CrMnTiO6 in P312, #149, +1.2% shear strain between [0001] and [1-100] by DFT (PBEsol) (remark: not the ground state) -> magnetic moment 0.56 μ_B/atom
NiFe2 in Immm, #71, -1% biaxial strain in the (010) plane by DFT (PBEsol) -> magnetic moment 1.90 μ_B/atom
UAsSe in P4/nmm, #129 by PBEsol+SOC -> magnetic moment 0.57 μ_B/atom [lab value: saturation moment per atom 0.43 μB (4.2 K, spontaneous moment from easy-axis magnetisation)]
MnFe14Al in Cmmm, +1.5% uniaxial strain along [001], other dimensions held by r2SCAN meta-GGA -> magnetic moment 2.31 μ_B/atom
Ir3UB2 in P6/mmm, #191, +0.5% uniaxial strain along [0001] by PBEsol+SOC -> magnetic moment 0.26 μ_B/atom
CuCo in P-3m1, #164 by DFT-LDA -> magnetic moment 0.75 μ_B/atom
AuFeY2 in P4/mmm, #123, +1.5% biaxial strain in the (001) plane by r2SCAN meta-GGA (remark: doubtful) -> magnetic moment 0.50 μ_B/atom
MoKCsOF5 in Imm2, #44, +2% biaxial strain in the (010) plane, other dimensions held by r2SCAN meta-GGA -> magnetic moment 0.11 μ_B/atom